Simulation summary

Task: estimate the r²SCAN+rVV10 result for As2 Ca1 O6 (P-31m).
Answer: minimum optical phonon frequency at q = 0 200 cm-1 and highest zone-centre vibrational frequency including the LO shift 791 cm-1

Q: What does r²SCAN give for Th3Be2Si3F (P-62m)?
A: The volume is 20.1 Å^3/atom.

Q: What does PBEsol give for Sn1 Te1 U1 (P4/nmm)?
A: The formation energy per atom is -0.37 eV/atom.

Task: estimate the r²SCAN result for Bi1 Cl6 Cu1 Na2 (R3).
Answer: volume 25.9 Å^3/atom

Q: What does PBEsol give for Ca3MgCd4Zn2 (P4/mbm)?
A: The density is 5.30 g/cm3 and the DOS at the Fermi level is 0.52 per eV per atom.

Task: estimate the r²SCAN result for C1 Re2 Si1 Y1 (Cmcm).
Answer: net magnetization 0.00 μB/atom

Task: estimate the r²SCAN result for Cd1 Na7 Pb1 (F222).
Answer: density 2.60 g/cm3, formation energy with respect to competing phases 60 meV per atom, cohesive energy of the solid 1.35 eV/atom and DOS at the Fermi level 0.42 per eV per atom

Experimentally, Ba1 Bi1 Cu1 (P63/mmc) has a volume of 30.43 Å³/atom (diffraction).
Task: estimate the r²SCAN+rVV10 result for Ba1 Bi1 Cu1 (P63/mmc).
Answer: volume 30.2 Å^3/atom